Calculated properties

Calculations on BiSbSTe2 (R3m) with PBE+D3(BJ) yield a K_0 of 40 GPa. Calculations on an Al2In2N3P(010) slab (Cm) (3.5 Å thin film) with GGA-PBEsol yield a γ_surf of 0.91 J/m^2. With PBE+D3(BJ), we obtain for a two-dimensional (2D) nanosheet of 1T-hafnium(IV) sulfide (P-3m1) (3 layers thick) an energy of cleavage of 0.41 J/m^2. Calculations on a Be2CdHgS4(11-20) slab (P3m1) (7.5 Å thin film) with PBE0@PBE yield a computed direct gap E_g,dir of 3.506 eV. With r²SCAN+rVV10, we obtain for a two-dimensional (2D) nanosheet of germanium monohydride (P-3m1) (1L) an energy of cleavage of 0.16 J/m^2. Calculations on TaNbAl6 (Cmmm) (under -0.75% of biaxial strain in the (010) plane ({001} on the underlying tetragonal axes)) with r²SCAN+SOC yield a N(E) within ~0.4 eV of E_F of 0.137 states/eV per atom. Calculations on a (001)-oriented film of nickel monosilicide (roughly 8 Å in thickness, outermost Ni sites occupied by Ti) with GGA-PBE yield a N(E) within ~0.2 eV of E_F of 0.774 states/eV per atom. Calculations on an ordered Zr0.5Hf0.5C(10-10) slab (R-3m) (3.8 Å thin film) with GGA-PBEsol yield a computed direct gap E_g,dir of 0.474 eV. Calculations on a neutral vacant Ge site (Va_{Ge}) in GePb (F-43m) (Pb-rich limit, 32-atom supercell) with GGA-PBE yield a formation energy of 0.95 eV. With r²SCAN+D3(BJ), we obtain for an ordered Cd0.6Zn0.4S(010) slab (Cm) (4.0 Å thin film) a VBM depth below vacuum of 6.28 eV. With PET-OMat-S (machine-learned potential), we obtain for a two-dimensional (2D) nanosheet of MoS4Ta (Pm) (1L) (remark: doubtful: it includes the strain energy of another functional's geometry) a ΔH_f of -0.97 eV per atom. Calculations on rutile SnO2 (P42/mnm) (under +2% of biaxial strain in the (001) plane) with HSE06@PBE yield a computed largest eigenvalue gap in the neighborhood of the Fermi level of 2.551 eV and a computed E_LUMO − E_HOMO of 2.551 eV. As measured, SnO2 (P42/mnm) has a band gap of 3.6 eV (n-type). With optB88-vdW, we obtain for a (001)-oriented film of tantalum(IV) carbide (roughly 11 Å in thickness, outermost Ta sites occupied by Hf) a N(E) within ~0.2 eV of E_F of 0.314 states/eV per atom. Calculations on neutral Al on the In site (Al_{In}) in ordered Al0.25In0.75P (P-43m) (32-atom simulation cell) with r²SCANh yield a computed largest eigenvalue gap in the neighborhood of the Fermi level of 2.215 eV and a computed E_LUMO − E_HOMO of 2.215 eV. In the lab, Al0.25In0.75P (alloy, P63mc) shows a band gap of 2.05 eV (nanostructure, 300 K, cathodoluminescence). With SevenNet-l3i5 (machine-learned potential), we obtain for neutral As on the In site (As_{In}) (site 4 of 4) in As6In7Sb (I-4m2) (28-atom cell, chemical potentials of the pure elements) a formation energy of 1.21 eV. With MACE-MPA-0 (machine-learned potential), we obtain for Be3O4Zn (Amm2) (remark: without LO-TO splitting) a maximum zone-center phonon frequency (no LO-TO splitting) of 879 cm^-1. With WC, we obtain for a rutile-type zinc(II) fluoride(110) slab (10.0 Å thin film) a VBM depth below vacuum of 8.25 eV. Calculations on a Pb-on-In substitution (Pb_{In}) (next to 1 As and 3 Sb) in AsGaInSb (P3m1) (on 1 of 8 sublattice sites) with GGA-PBE yield a length of lattice vector a of 4.399 Å, a c lattice constant of 14.46 Å, an average distance from the impurity site to the 4 nearest atoms of 2.875 Å and a relative change in volume per atom of 1.236 %. With GLLB-SC, we obtain for HfZrS4 (P2/m) a harmonic mean of the directional hole effective masses of 0.715 m₀. With DFT-LDA, we obtain for LaYO3 (P21/m) a ΔH_f of -3.83 eV per atom. Calculations on a two-dimensional (2D) nanosheet of PtS4Sn (C2/m) (3 layers thick) with PBE0@PBE yield a computed bandgap energy of 2.37 eV. With DFT-LDA, we obtain for Si substituting for As in Ca4BiAs (I4mm) (1 in 5) (remark: doubtful: it includes the strain energy of another functional's geometry) a ΔE_sub of 1.87 eV. With PET-OMat-S (machine-learned potential), we obtain for neutral In on the Al site (In_{Al}) in AlIn2PSb2 (P3m1) (24-atom cell, chemical potentials of the pure elements) a formation energy of -0.06 eV. Calculations on Cd substituting for In in corundum-type In2O3 (R-3c) (25% Cd) with r²SCAN yield a length of lattice vector a of 5.562 Å, a c lattice constant of 14.67 Å, an average distance from the impurity site to the 6 nearest atoms of 2.284 Å and a relative change in volume per atom of 2.088 %. With PET-MAD-S 1.6 (machine-learned potential), we obtain for a neutral vacant Zn site (Va_{Zn}) in zinc tin diarsenide (R3m) (28-atom cell, chemical potentials of the pure elements) a formation energy of 2.76 eV. With GGA-PBEsol, we obtain for neutral Ga on the P site (Ga_{P}) (site 2 of 6) in AlGa4InP6 (P1) (24-atom cell, chemical potentials of the pure elements) (remark: doubtful) a formation energy of 2.53 eV. With GGA-PBEsol, we obtain for CNZr2 (P-6m2) a length of lattice vector a of 3.214 Å and a c lattice constant of 10.98 Å. With rVV10, we obtain for a sheet of α-SnSe (Pnma) (1 layer) a ΔH_f of -0.31 eV per atom. Calculations on an Al2N3Y(110) slab (Cmc21) (10.0 Å thin film) with rev-vdW-DF2 yield a conduction band minimum below the vacuum level of 2.20 eV. Calculations on a titanium monosilicide(100) slab (Cmmm) (14.5 Å thin film) with GGA-PBE yield an E_vac − E_F of 3.85 eV. With r²SCAN, we obtain for a Cd2S3Zn(100) slab (C2) (18.0 Å thin film) a VBM depth below vacuum of 6.28 eV. Calculations on As5Ga4In2N (Cm) with GGA-PBE yield a calculated density of 5.356 g/cm^3, a mean nearest-neighbour (NN) spacing of 2.361 Å, a length of lattice vector a of 21.19 Å, a b of 4.016 Å, a c lattice constant of 6.538 Å and a lattice angle β of the conventional cell of 90.34 deg.